- LaGaTe3 [P3m1]: DFT (LDA) (remark: doubtful) hole effective mass mh* harmonically averaged over directions 0.505 m_0
- BaSrNb2O6 [P4/mmm], neutral Nb vacancy, 30-atom cell, from the pure elements: DFT-PBEsol (remark: doubtful: it includes the strain energy of another functional's geometry) ΔEf 3.19 eV
- Co2Cu [P-3m1]: DFT-PBEsol (remark: without LO-TO splitting) maximum zone-center phonon frequency (no LO-TO splitting) 292 cm⁻¹
- ZnCdNi4O8 [F-43m]: WC total magnetic moment per atom 0.28 μB per atom
- Sc3Ga2AlN6 [Cm], neutral gallium vacancy defect (VGa) (site 1 of 2), supercell size: 36 atoms, reference: pure elements: r²SCAN+rVV10 (remark: doubtful: it includes the strain energy of another functional's geometry) ΔEf 7.05 eV
- In2AlGaSb3As [P1], tin-on-indium substitution (SnIn) (next to 1 As and 3 Sb), 1 out of 8: MACE-MPA-0 (machine-learned potential) substitutional energy 0.47 eV
- AuCuFe2Bi2 [P-4m2], (001) face, film thickness 22.7 Å: DFT-PBEsol DOS within ~0.2 eV of EF 1.025 states/eV per atom, spin polarization near EF -54.48 %, largest atomic spin magnetic moment 2.828 μ_B
- ZnIn2Se4 [I-4], neutral In-on-Zn antisite, under -1% of biaxial strain in the (001) plane, 35-atom cell, from the pure elements: DFT-PBE (remark: doubtful: it includes the strain energy of another functional's geometry) ΔEf 1.26 eV
- TiNb2N3 [Cmcm]: vdW-DF-cx DOS within ~0.4 eV of EF 0.383 states/eV per atom
- L11 PtAg [R-3m], neutral platinum vacancy defect (VPt), Pt-rich limit, 32-atom supercell: DFT-PBEsol (remark: doubtful) ΔEf 1.82 eV
- wurtzite MgO [P63mc], (10-10) surface, 8.6 Å film: DFT-PBE calculated smallest valence-to-conduction band gap at the same k-point 2.859 eV; vs expt.: bulk MgO (rock salt, Fm-3m): band gap = 7.83 eV
- TiSiC2 [R3m], neutral carbon-on-silicon antisite (CSi), supercell size: 28 atoms, reference: pure elements: MACE-MPA-0 (machine-learned potential) ΔEf 3.63 eV
- monoclinic zirconia, (001) face, film thickness 10.4 Å: DFT-PBEsol ionization energy 7.06 eV
- Mg3Zn3Te5Se [P31m]: AM05 conduction-band effective mass 0.13 m_0
- IrNiSi2 [Pmc21], (010) surface, 17.9 Å film: PET-OMat-S (machine-learned potential) γ_surf 2.55 J/m2
- Hf2Au, slab cut parallel to the (110) plane, ~9 Å thick, outermost Au replaced by Cu: optB88-vdW DOS within ~0.2 eV of EF 1.249 states/eV per atom
- CoNi2Al3 [P21/m], (010) surface, 4.0 Å film: DFT (LDA) (remark: doubtful: it includes the strain energy of another functional's geometry) γ_surf 2.25 J/m2
- BaFe2Al9 [P6/mmm]: rSCAN DOS within ~0.4 eV of EF 0.573 states/eV per atom
- Mo3CrN4 [P-3m1]: SevenNet-l3i5 (machine-learned potential) Hill-averaged shear modulus GH 55.08 GPa, Hill Young's modulus EH 156.9 GPa, elastic constant C11 471.6 GPa, elastic constant C12 281.6 GPa, elastic constant C13 243.7 GPa, elastic constant C33 664.4 GPa
- Hg4SnGeSe8 [C2]: PET-OMAD-S (machine-learned potential) enthalpy of formation -0.25 eV per atom
- fcc platinum: DFT (LDA) B0 312 GPa; vs expt.: bulk modulus = 276 GPa (fcc, 298 K, annealed)
- HfTi5N6 [P-1], carbon-on-nitrogen substitution (CN) (next to 2 Hf and 4 Ti), 1 out of 12: DFT-PBEsol cell parameter a 3.023 angstrom, unit cell dimension b 5.229 angstrom, c-axis length 7.984 angstrom, average distance from the dopant site to its 6 nearest neighbors 2.137 angstrom, ΔV_atom/V_atom 0.558 %
- Ga3NPAs [Cm], (010) surface, 7.3 Å film: DFT-PBEsol γ_surf 0.71 J/m2
- chalcopyrite copper gallium sulfide [I-42d], (110) face, film thickness 5.7 Å: DFT-PBE mean nearest-neighbour distance 2.251 angstrom, film thickness measured between the outermost atomic centers 4.343 angstrom, shortest interatomic contact 2.202 angstrom